{"compound": "ordered Mg₀.₂Zn₀.₈S", "space_group": "R3m, No. 160", "method": "PW91", "volume [Å3/atom]": 21}
{"compound": "ordered WS₀.₅Se₁.₅", "space_group": "P3m1, No. 156", "system": "-0.75% biaxial strain in the (0001) plane", "method": "GFN1-xTB (tight binding)", "volume [Å3/atom]": 18}
{"compound": "Ge₃C", "space_group": "P3m1, No. 156", "system": "-1.2% biaxial strain in the (10-10) plane", "method": "PBEsol", "volume [Å3/atom]": 17}
{"compound": "brannerite-type cadmium metavanadate", "space_group": "C2/m, No. 12", "system": "+1% biaxial strain in the (010) plane", "lab value": "unstrained CdV2O6 (C2/m): volume = 12.01 Å³/atom (diffraction)", "method": "PET-OMat-S (machine-learned potential)", "volume [Å3/atom]": 13}
{"compound": "Ga₃Al₃N₄Sb₂", "space_group": "P3m1, No. 156", "method": "rev-vdW-DF2", "volume [Å3/atom]": 16}
{"compound": "InAuO", "space_group": "Cmme", "method": "SevenNet-l3i5 (machine-learned potential)", "volume [Å3/atom]": 19}
{"compound": "CdZn₅O₆", "space_group": "Cm, No. 8", "system": "+2% uniaxial strain along [100]", "method": "PET-OMAD-S (machine-learned potential)", "volume [Å3/atom]": 13}
{"compound": "CoPdGe2", "space_group": "P21", "system": "-2% biaxial strain in the (001) plane", "method": "SevenNet-l3i5 (machine-learned potential)", "volume [Å3/atom]": 14}
{"compound": "CsCl-type cobalt aluminide", "method": "LDA", "volume [Å3/atom]": 11}
{"compound": "AuSn", "space_group": "Pnma, No. 62", "lab value": "AuSn (P63/mmc): volume = 22.35 Å³/atom (diffraction)", "method": "PET-MAD-S 1.6 (machine-learned potential)", "volume [Å3/atom]": 22}
{"compound": "beta-HGaO2", "space_group": "Pmn21", "lab value": "HGaO2 (Pnma): volume = 8.22 Å³/atom (293 K, diffraction)", "method": "MACE-MPA-0 (machine-learned potential)", "volume [Å3/atom]": 8}
{"compound": "Cs₂CuNbSe₄", "space_group": "Fddd, No. 70", "system": "at 1.5 GPa", "lab value": "Cs2CuNbSe4 (Fddd) at ambient pressure: volume = 33.39 Å³/atom (293 K, diffraction)", "method": "PET-OMAD-S (machine-learned potential)", "volume [Å3/atom]": 30}